| Compound | Symmetry | System | experiment | Functional | Remark | Result |
|---|---|---|---|---|---|---|
| ordered K₀.₅Li₀.₅NbO₃ | R3 | - | - | PBEsol | - | electron band mass 1.01 mₑ |
| lutetium disilicide (LuSi₂) | P6/mmm | - | - | PBE | - | heat of formation -0.41 eV atom⁻¹ |
| scandium tantalate (ScTaO₄) | Cmc2₁ | - | - | revPBE | - | electron band mass 2.22 mₑ |
| Ca₂MgPtPd | Imm2 | - | - | SevenNet-l3i5 (machine-learned potential) | without LO-TO splitting | maximum zone-center phonon frequency (no LO-TO splitting) 269 cm-1 |
| Fe₂CoO₃ | - | (001)-oriented film, about 13 Å thick, with Sn for the outermost Fe | - | PBE+U | - | magnetic moment per atom 1.17 Bohr magnetons per atom |
| CoPt | Pmma | - | CoPt (P4/mmm): volume 13.34 Å³/atom (diffraction) | PBEsol | - | V/N 13.0 Å³ per atom |
| disilicon carbide (Si₂C) | Fd3̄m | (001) face, 4.0 Å film | - | PBEsol | - | E_surf 0.90 J/m² |
| zinc blende mercury sulfide | - | neutral vacancy on the Hg sublattice (V_{Hg}), 32-atom cell, Hg-rich | - | PBEsol | doubtful | formation energy 2.20 eV |
| TlInN₂ | P3m1 | neutral Tl antisite on the In site (Tl_{In}) (site 2 of 2), 32-atom cell | - | PBE+D3(BJ) | - | calculated highest occupied to lowest unoccupied eigenvalue gap 0.000 eV |
| hafnium oxysulfide (HfOS) | P2₁3 | (001) face, 5.6 Å film | - | HSE06@PBE | - | valence band maximum below the vacuum level 6.38 eV |
| ScInAlN3 | P3m1 | (11-20) surface, 7.8 Å film | - | PET-OMAD-S (machine-learned potential) | - | E_surf 2.22 J/m² |
| CuPt-ordered Ga2AsSb | R3m | (11-20) surface, 6.4 Å film | - | PBE | - | electron affinity (EA) 4.61 eV |
| ordered MoTa₀.₅Nb₀.₅O₄ | Cmm2 | - | - | r²SCAN | - | electronic density of states near the Fermi level (within about 0.4 eV) 0.375 states/eV per atom |
| Pb₂GaVO₆ | P4/mmm | - | - | PBEsol | - | lattice parameter a 3.861 Å; cell parameter along the c axis 7.787 Å; mass per unit volume 9.028 g/cm3; nearest-neighbor distance averaged over all atoms 2.044 Å; avg. distance from V to its 6 NNs 1.897 Å |
| ordered In₀.₅Ga₀.₅S | P6₃mc | 2D form, 2 layers | - | LDA | - | cleavage energy Ecl 0.18 J/m² |
| ordered AgAl₀.₅In₀.₅Cl₄ | P1̄ | - | - | PBE | doubtful: it includes the strain energy of another functional's geometry | heat of formation -1.02 eV atom⁻¹ |
| ordered Hg₀.₅Zn₀.₅S₀.₅Se₀.₅ | P3m1 | - | - | PET-OMAD-S+D3(BJ) (machine-learned potential) | - | incompressibility 65 GPa |
| LuScTi2O7 | C2 | V substituting for Ti, 16.7% V | - | PBEsol | - | lattice parameter a 6.431 Å; unit-cell edge length b 9.056 Å; cell parameter along the c axis 5.171 Å; ⟨d⟩ from the doped site to its 4 NNs 1.807 Å; relative change in volume per atom -0.485 % |
| Al2TaNbO8 | Cm | - | - | r2SCAN+rVV10 | doubtful | hole effective mass (harmonic mean over directions) 1.353 mₑ |
| Ga2SeS | Pmn21 | (100) surface, 9.3 Å film | - | PET-OMat-S (machine-learned potential) | - | E_surf 0.46 J/m² |
| Ti2AlN3 | P-1 | neutral Al vacancy, 36-atom cell, from the pure elements | - | MACE-MPA-0 (machine-learned potential) | - | formation energy 0.62 eV |
| K2S | Fm-3m | (111) surface, 12.9 Å film | - | r²SCAN | - | nearest-neighbor distance averaged over all atoms 3.202 Å; geometric slab thickness excluding atomic radii 10.66 Å; smallest interatomic separation 3.198 Å |
| GaAl3N4 | P-43m | neutral Al vacancy, 32-atom cell | Al0.75Ga0.25N (alloy, wurtzite, P63mc): band gap 5.25 eV (film, 300 K, deep-UV photoluminescence) | HSE06@PBE | - | calculated max. energy gap near EF 2.485 eV; calculated highest occupied to lowest unoccupied eigenvalue gap 1.118 eV; total magnetization of the cell 3 μ_B; maximum local spin moment 0.225 μ_B |
| Sn₄Ge₃Si₅ | Cm | neutral vacancy on the Ge sublattice (V_{Ge}) (next to 3 Si and 1 Sn), 36-atom cell, from the pure elements | - | r²SCAN | doubtful: it includes the strain energy of another functional's geometry | formation energy 1.90 eV |